Computed values

ordered GaTe0.5Se0.5 (space group P-6m2, No. 187), -0.8% [1-100] uniaxial strain / PBE+D3(BJ) (remark: without LO-TO splitting) / highest zone-center phonon: 293 cm-1
KLaNb2O6 (space group P4/mmm) / SevenNet-l3i5 (machine-learned potential) / bulk modulus: 167 GPa
HfMoSe5 (space group I4mm, No. 107), P = 3 GPa / DFT (PBEsol) / change in volume: -8.323 %
HfTa3Se8 (space group I-42m) / DFT (PBEsol) / formation energy: -0.48 eV/atom
In3Ga3NSb5 (space group Cm, No. 8) / PET-OMAD-S (machine-learned potential) / volume: 27.6 Å³/atom
2H-SiC, +2.4% (10-10) biaxial strain, out-of-plane dimension fixed / PBE0@PBE / calculated smallest direct gap: 5.609 eV [observed: unstrained SiC (3C, F-43m): smallest direct gap 6.0 eV (298 K)]
AlBN2 (space group R3m, No. 160) / HSE06@PBE / calculated smallest direct gap: 5.335 eV
ordered Sn0.5Si0.5O2 (space group C2/c, No. 15) / DFT (PBEsol) / calculated smallest direct gap: 2.593 eV
InGaO3 (space group R32), +1.2% biaxial strain in the (0001) plane / DFT (PBE) / volume: 11.8 Å³/atom [observed: unstrained InGaO3 (P63/mmc): volume 11.42 Å³/atom (diffraction)]
Ba2BiTaO6 (space group Pmm2, No. 25) / SevenNet-0 (machine-learned potential) / formation energy: -2.50 eV/atom
FeCo2NiB4 (space group Pm, No. 6), +2% biaxial strain parallel to (010) / DFT-LDA / longest distance from Co to its first shell of neighbours: 2.144 Å / strain normal to the (010) plane: -1.995 %
alpha-AlH3, +2% [0001] uniaxial strain / DFT (PBE) / volume: 8.6 Å³/atom [observed: unstrained AlH3 (Pnnm): volume 9.52 Å³/atom (293 K, diffraction)]
ordered ZnS0.75Se0.25 (space group P3m1, No. 156) / DFT (PBEsol) / formation energy: -0.78 eV/atom
ordered Cd0.75Hg0.25S0.5Se0.5 (space group Pmm2, No. 25) / MACE-MPA-0 (machine-learned potential) / formation energy: -0.52 eV/atom
AuI (space group P42/ncm), +3% biaxial strain in the (001) plane / PBE+D3(BJ) / strain normal to the (001) plane: -3.171 %
SnSi5Ge6 (space group P3m1) / GFN1-xTB (tight binding) (remark: without LO-TO splitting) / highest zone-center phonon: 347 cm-1
rutile (TiO2), -2.4% [001] uniaxial strain / GFN1-xTB (tight binding) / volume: 9.2 Å³/atom [observed: unstrained TiO2 (P42/mnm): volume 10.38 Å³/atom (diffraction)]
TiPd2Hg (space group Fm-3m, No. 225) / MS2 / density of states within about 0.2 eV of the Fermi level: 0.725 states/eV per atom / mean Fermi velocity: 4.131 10⁵ m/s
IrNi3Si4 (space group Pm) / DFT (PBE) / density of states within about 0.2 eV of the Fermi level: 0.272 states/eV per atom
Cu4SnP10 (space group R3m, No. 160) / DFT-LDA / formation energy: -0.09 eV/atom
PtCd2 (space group Fm-3m, No. 225) / DFT (PBEsol) / volume: 21.0 Å³/atom
NaSbO3 (space group Cmcm, No. 63) / MACE-MPA-0 (machine-learned potential) / lowest optical phonon at the zone centre (negative if imaginary): -86.38 cm⁻¹
ZrMoS4 (space group P-6m2, No. 187), +3% biaxial strain parallel to (0001) / rev-vdW-DF2 / energy relative to the unstrained cell: 22.86 meV/atom / mean in-plane stress, positive in tension: 5.995 GPa
ordered YScAl0.5In0.5P3 (space group P2/m, No. 10) / MACE-MPA-0 (machine-learned potential) / shear modulus (Hill average): 34.87 GPa / Young's modulus (Hill average): 92.48 GPa / Poisson's ratio (Hill average): 0.326 / longitudinal speed of sound in a polycrystal: 5.781 km/s / transverse speed of sound in a polycrystal: 2.937 km/s / elastic Debye temperature: 358.8 K